{"formula": "Se1 Si2", "case": "S-on-Se substitution in a sheet, 1-in-16 replacement", "xc": "DFT (r2SCAN)", "E_vac − E_VBM [eV]": 4.92}
{"formula": "copper indium sulfide", "sg": "R3m, #160", "case": "(112̄0)-oriented surface, 7.8 Å slab", "xc": "DFT (r2SCAN)", "E_vac − E_VBM [eV]": 4.93, "experiment": "CuInS2 (I-42d): ionisation energy 5.05 eV"}
{"formula": "K1 Na2 O4 V1", "case": "(100) slab, about 14 Å thick, orientation given in the ordered crystal's axes, with selenium in place of the outermost oxygen", "xc": "hybrid DFT (HSE06)", "E_vac − E_VBM [eV]": 6.68}
{"formula": "Ag2ZnSiO4", "sg": "I-4", "case": "(100) surface, 12.4 Å film", "xc": "DFT (r2SCAN)", "E_vac − E_VBM [eV]": 6.47}
{"formula": "N1 O3 Sc3", "sg": "P2₁/m, #11", "case": "(010)-oriented surface, 7.8 Å slab", "xc": "DFT (LDA)", "E_vac − E_VBM [eV]": 4.84}
{"formula": "Hg1 S2 Zn1", "sg": "Pna2₁, #33", "case": "(010)-oriented surface, 15.9 Å slab", "xc": "r²SCAN+SOC", "E_vac − E_VBM [eV]": 6.02}
{"formula": "Ca2 Mg1 S3", "sg": "Immm, #71", "case": "(010)-oriented surface, 13.8 Å slab", "xc": "rMS-RPBEl", "E_vac − E_VBM [eV]": 4.90}
{"formula": "Al2 Cu1 I1 Se3", "sg": "Cm, #8", "case": "(010)-oriented surface, 3.9 Å slab", "xc": "DFT (r2SCAN)", "E_vac − E_VBM [eV]": 5.56}
{"formula": "Cu1 K1 Te1", "sg": "P6̄m2, #187", "case": "(112̄0)-oriented surface, 19.7 Å slab", "xc": "hybrid DFT (HSE06)", "E_vac − E_VBM [eV]": 4.12}
{"formula": "Bi1 Ni1 O4", "sg": "I4₁md, #109", "case": "(110)-oriented surface, 9.5 Å slab", "xc": "hybrid DFT (HSE06)", "E_vac − E_VBM [eV]": 7.83}
{"formula": "alpha-sodium antimony disulfide", "case": "(001)-oriented surface, 8.5 Å slab", "xc": "DFT (LDA)", "E_vac − E_VBM [eV]": 4.91}
{"formula": "Bi2 Co2 Sc1 Ta1", "sg": "Pmn2₁, #31", "case": "(010)-oriented surface, 8.6 Å slab", "xc": "DFT (r2SCAN)", "E_vac − E_VBM [eV]": 4.20}
{"formula": "Cd1 In4 P4 Se1", "sg": "R3m, #160", "case": "(112̄0)-oriented surface, 8.4 Å slab", "xc": "hybrid DFT (HSE06)", "E_vac − E_VBM [eV]": 5.73}
{"formula": "I2 S2 Zr1", "sg": "C2/m, #12", "case": "2D sheet, 1L", "xc": "rVV10", "E_vac − E_VBM [eV]": 6.17}
{"formula": "Bi1 H1 O6 Se2", "sg": "Cmc2₁, #36", "case": "2D sheet, 1L", "xc": "HSE06+D3(BJ)", "remark": "doubtful", "E_vac − E_VBM [eV]": 7.43}
{"formula": "Cd3 Hg1 Se1 Te3", "sg": "Cm, #8", "case": "(010)-oriented surface, 11.3 Å slab", "xc": "HISS", "E_vac − E_VBM [eV]": 6.00}
{"formula": "P2 Sr1 Zn2", "sg": "I4/mmm, #139", "case": "(101)-oriented surface, 11.2 Å slab", "xc": "r²SCAN+D4", "E_vac − E_VBM [eV]": 4.85, "experiment": "P2 Sr1 Zn2 (P-3m1): ionisation energy 5 eV (powder, photoelectron yield spectroscopy)"}
{"formula": "Gd2Te3", "sg": "Pnma", "case": "(001) surface, 11.6 Å film", "xc": "DFT (PBEsol)", "E_vac − E_VBM [eV]": 4.48}
{"formula": "Ag1 S2 Y1", "sg": "P3m1, #156", "case": "(112̄0)-oriented surface, 6.0 Å slab", "xc": "r²SCAN+D3(BJ)-ATM", "E_vac − E_VBM [eV]": 5.20}
{"formula": "Bi2 Ge2 Se5", "sg": "P3̄m1, #164", "case": "2D sheet, 2L", "xc": "r²SCAN+rVV10", "E_vac − E_VBM [eV]": 5.48}
{"formula": "CsHgBrI2", "sg": "P21/m", "case": "(010) surface, 10.1 Å film", "xc": "HISS", "E_vac − E_VBM [eV]": 6.97}
{"formula": "Ca1 Cl2 Cs2 I2", "sg": "I4/mmm, #139", "case": "(100)-oriented surface, 10.8 Å slab", "xc": "DFT (r2SCAN)", "E_vac − E_VBM [eV]": 5.65}
{"formula": "Ag2 La1 Li1 P2", "case": "(101̄0) slab, slab thickness of about 15 Å, surface indexed in the ordered cell", "xc": "mBEEF", "E_vac − E_VBM [eV]": 4.74}
{"formula": "As2 Ga2 In3 Sb3", "sg": "I4̄m2, #119", "case": "(100)-oriented surface, 4.4 Å slab", "xc": "DFT (PBEsol)", "E_vac − E_VBM [eV]": 4.63}
{"formula": "Al2 Ga1 N3", "sg": "P31m, #157", "case": "(101̄0)-oriented surface, 4.7 Å slab", "xc": "DFT (r2SCAN)", "E_vac − E_VBM [eV]": 5.59}
{"formula": "Ba1 Sc1 Te3", "sg": "C2/m, #12", "case": "(001)-oriented surface, 8.1 Å slab", "xc": "TASK", "E_vac − E_VBM [eV]": 4.72}
{"formula": "B1 Cu1 Hg2 S4", "sg": "I4̄, #82", "case": "(100)-oriented surface, 13.6 Å slab", "xc": "DFT (PBEsol)", "E_vac − E_VBM [eV]": 5.60}
{"formula": "S4 Sn1 Zr1", "sg": "C2/c, #15", "case": "2D sheet, 2L", "xc": "TM", "E_vac − E_VBM [eV]": 6.78}
{"formula": "F8 Ni2 Sr1 Zn1", "sg": "Cmmm, #65", "case": "(010)-oriented surface, 10.5 Å slab", "xc": "r²SCAN+rVV10", "E_vac − E_VBM [eV]": 6.24}
{"formula": "Li4 S1 Se1", "sg": "P4/mmm, #123", "case": "(101)-oriented surface, 13.4 Å slab", "xc": "hybrid DFT (HSE06)", "E_vac − E_VBM [eV]": 5.16}
{"formula": "At1 Br1 Mg1", "sg": "C2/m, #12", "case": "2D sheet, 2L", "xc": "DFT (PBEsol)", "E_vac − E_VBM [eV]": 5.76}
{"formula": "Cl1 Cs1 O3", "sg": "R3m, #160", "case": "(112̄0)-oriented surface, 9.5 Å slab", "xc": "r²SCAN+rVV10", "E_vac − E_VBM [eV]": 6.65}